With the learned potential PET-MAD, at its own relaxed structure and not DFT's, we obtain for the Sc-Sn compound ScSn (space group I41/amd, #141) an equilibrium volume predicted by a machine-learned interatomic potential of 22.55 A^3/atom, a formation energy from a machine learning potential at its own optimized geometries of -0.699 eV per atom and a machine-learned force field energy above the hull of competing phases at MLFF-optimised geometries of -11 meV/atom.
Measurements on SnSb (Fm-3m) find a volume of 28.79 Å³/atom (diffraction). Calculations on tin antimonide (SnSb) (space group P63/mmc, #194) with the learned potential PET-MAD, at its own relaxed structure and not DFT's yield an equilibrium volume predicted by a machine-learned interatomic potential of 29.37 A^3/atom, a formation energy from a machine learning potential at its own optimized geometries of 0.100 eV per atom and a machine-learned force field energy above the hull of competing phases at MLFF-optimised geometries of 100 meV/atom.
Calculations on Al2BeGe2As4 (space group P3m1, #156) with the learned potential PET-MAD, at its own relaxed structure and not DFT's yield an equilibrium volume predicted by a machine-learned interatomic potential of 20.24 A^3/atom, a formation energy from a machine learning potential at its own optimized geometries of -0.085 eV per atom and a machine-learned force field energy above the hull of competing phases at MLFF-optimised geometries of 291 meV/atom.
Calculations on barium osmium carbide (BaOsC2) (space group P4/mmm, #123) with the learned potential PET-MAD, at its own relaxed structure and not DFT's yield an equilibrium volume predicted by a machine-learned interatomic potential of 17.94 A^3/atom, a formation energy from a machine learning potential at its own optimized geometries of 0.333 eV per atom and a machine-learned force field energy above the hull of competing phases at MLFF-optimised geometries of 458 meV/atom.
With the learned potential PET-MAD, at its own relaxed structure and not DFT's, we obtain for SrMo2O6 (space group P-1) an equilibrium volume predicted by a machine-learned interatomic potential of 14.33 A^3/atom, a formation energy from a machine learning potential at its own optimized geometries of -2.428 eV per atom and a machine-learned force field energy above the hull of competing phases at MLFF-optimised geometries of 124 meV/atom.
Calculations on Fe2Ga2Ge (space group P3m1) with the learned potential PET-OMATPES, at its own relaxed structure and not DFT's yield an equilibrium volume predicted by a machine-learned interatomic potential of 14.94 A^3/atom, a formation energy from a machine learning potential at its own optimized geometries of -0.014 eV per atom and a machine-learned force field energy above the hull of competing phases at MLFF-optimised geometries of 82 meV/atom.
With the learned potential PET-MAD, at its own relaxed structure and not DFT's, we obtain for scandium iridium boride (ScIrB2) (space group Pmmn, #59) an equilibrium volume predicted by a machine-learned interatomic potential of 12.11 A^3/atom, a formation energy from a machine learning potential at its own optimized geometries of -0.608 eV per atom and a machine-learned force field energy above the hull of competing phases at MLFF-optimised geometries of 261 meV/atom.
When BaO (Fm-3m) is measured, the formation enthalpy is -548 kJ/mol (298.15 K). With the learned potential PET-MAD, at its own relaxed structure and not DFT's, we obtain for barium oxide (BaO) (space group Cmcm, #63) an equilibrium volume predicted by a machine-learned interatomic potential of 21.63 A^3/atom, a formation energy from a machine learning potential at its own optimized geometries of -2.672 eV per atom and a machine-learned force field energy above the hull of competing phases at MLFF-optimised geometries of 119 meV/atom.
With the learned potential PET-MAD, at its own relaxed structure and not DFT's, we obtain for indium molybdenum oxide (In2Mo3O8) (space group P63mc, #186) an equilibrium volume predicted by a machine-learned interatomic potential of 12.03 A^3/atom, a formation energy from a machine learning potential at its own optimized geometries of -1.905 eV per atom and a machine-learned force field energy above the hull of competing phases at MLFF-optimised geometries of 32 meV/atom.
Calculations on strontium gallium telluride (Sr2Ga2Te5) (space group P21/c, #14) with the learned potential PET-MAD, at its own relaxed structure and not DFT's yield an equilibrium volume predicted by a machine-learned interatomic potential of 34.13 A^3/atom, a formation energy from a machine learning potential at its own optimized geometries of -1.129 eV per atom and a machine-learned force field energy above the hull of competing phases at MLFF-optimised geometries of 39 meV/atom.
Calculations on strontium aluminum germanide (SrAl3Ge2) (space group C2/m, #12) with the learned potential PET-MAD, at its own relaxed structure and not DFT's yield an equilibrium volume predicted by a machine-learned interatomic potential of 21.96 A^3/atom, a formation energy from a machine learning potential at its own optimized geometries of -0.370 eV per atom and a machine-learned force field energy above the hull of competing phases at MLFF-optimised geometries of 49 meV/atom.
Experiment gives AuSn2 (ε, Pbca) a formation enthalpy of -42.43 kJ/mol (273 K). Experiment gives AuSn2 (Pbca) a volume of 23.88 Å³/atom (diffraction). Calculations on the Au-Sn compound AuSn2 (space group Fm-3m, #225) with the learned potential PET-MAD, at its own relaxed structure and not DFT's yield an equilibrium volume predicted by a machine-learned interatomic potential of 25.54 A^3/atom, a formation energy from a machine learning potential at its own optimized geometries of -0.066 eV per atom and a machine-learned force field energy above the hull of competing phases at MLFF-optimised geometries of 25 meV/atom.
With the learned potential PET-MAD, at its own relaxed structure and not DFT's, we obtain for Ti3Ga7Si8 (space group Cmmm) an equilibrium volume predicted by a machine-learned interatomic potential of 17.69 A^3/atom, a formation energy from a machine learning potential at its own optimized geometries of -0.143 eV per atom and a machine-learned force field energy above the hull of competing phases at MLFF-optimised geometries of 132 meV/atom.
As measured, Y2MoO6 (C2/c) has a volume of 12.70 Å³/atom (diffraction). Calculations on yttrium molybdenum oxide (Y2MoO6) (space group P21/c, #14) with the learned potential PET-MAD, at its own relaxed structure and not DFT's yield an equilibrium volume predicted by a machine-learned interatomic potential of 12.75 A^3/atom, a formation energy from a machine learning potential at its own optimized geometries of -3.190 eV per atom and a machine-learned force field energy above the hull of competing phases at MLFF-optimised geometries of 31 meV/atom.
With the learned potential PET-MAD, at its own relaxed structure and not DFT's, we obtain for Al2ZnSiO6 (space group P21, #4) an equilibrium volume predicted by a machine-learned interatomic potential of 13.20 A^3/atom, a formation energy from a machine learning potential at its own optimized geometries of -2.798 eV per atom and a machine-learned force field energy above the hull of competing phases at MLFF-optimised geometries of 140 meV/atom.
Calculations on HfCu2 (space group Imma) with the learned potential PET-MAD, at its own relaxed structure and not DFT's yield an equilibrium volume predicted by a machine-learned interatomic potential of 14.82 A^3/atom, a formation energy from a machine learning potential at its own optimized geometries of -0.141 eV per atom and a machine-learned force field energy above the hull of competing phases at MLFF-optimised geometries of 38 meV/atom.
Calculations on IrSiTe3 (space group R-3, #148) with the learned potential PET-MAD, at its own relaxed structure and not DFT's yield an equilibrium volume predicted by a machine-learned interatomic potential of 27.24 A^3/atom, a formation energy from a machine learning potential at its own optimized geometries of -0.237 eV per atom and a machine-learned force field energy above the hull of competing phases at MLFF-optimised geometries of 99 meV/atom.
With the learned potential PET-MAD, at its own relaxed structure and not DFT's, we obtain for zinc ruthenium oxide (Zn2Ru2O5) (space group Pm, #6) an equilibrium volume predicted by a machine-learned interatomic potential of 11.24 A^3/atom, a formation energy from a machine learning potential at its own optimized geometries of -1.246 eV per atom and a machine-learned force field energy above the hull of competing phases at MLFF-optimised geometries of 82 meV/atom.
Calculations on CaPd2SeO6 (space group P21/m) with the learned potential PET-MAD, at its own relaxed structure and not DFT's yield an equilibrium volume predicted by a machine-learned interatomic potential of 12.40 A^3/atom, a formation energy from a machine learning potential at its own optimized geometries of -1.152 eV per atom and a machine-learned force field energy above the hull of competing phases at MLFF-optimised geometries of 169 meV/atom.
With the learned potential PET-OMATPES, at its own relaxed structure and not DFT's, we obtain for magnesium nickel antimonide (Mg3Ni3Sb2) (space group R-3m, #166) an equilibrium volume predicted by a machine-learned interatomic potential of 17.62 A^3/atom, a formation energy from a machine learning potential at its own optimized geometries of -0.169 eV per atom and a machine-learned force field energy above the hull of competing phases at MLFF-optimised geometries of 205 meV/atom.
Calculations on LaMg2GaO5 (space group P-1) with the learned potential PET-MAD, at its own relaxed structure and not DFT's yield an equilibrium volume predicted by a machine-learned interatomic potential of 12.05 A^3/atom, a formation energy from a machine learning potential at its own optimized geometries of -2.851 eV per atom and a machine-learned force field energy above the hull of competing phases at MLFF-optimised geometries of 126 meV/atom.
Calculations on Sr7Sc2O10 (space group C2/m) with the learned potential PET-MAD, at its own relaxed structure and not DFT's yield an equilibrium volume predicted by a machine-learned interatomic potential of 16.96 A^3/atom, a formation energy from a machine learning potential at its own optimized geometries of -3.126 eV per atom and a machine-learned force field energy above the hull of competing phases at MLFF-optimised geometries of 118 meV/atom.
With the learned potential PET-MAD, at its own relaxed structure and not DFT's, we obtain for molybdenum boride (Mo7B2) (space group P4/mbm, #127) an equilibrium volume predicted by a machine-learned interatomic potential of 13.63 A^3/atom, a formation energy from a machine learning potential at its own optimized geometries of 0.019 eV per atom and a machine-learned force field energy above the hull of competing phases at MLFF-optimised geometries of 255 meV/atom.
Calculations on nickel indium antimonide (NiIn2Sb3) (space group P-1, #2) with the learned potential PET-OMATPES, at its own relaxed structure and not DFT's yield an equilibrium volume predicted by a machine-learned interatomic potential of 25.16 A^3/atom, a formation energy from a machine learning potential at its own optimized geometries of -0.058 eV per atom and a machine-learned force field energy above the hull of competing phases at MLFF-optimised geometries of 199 meV/atom.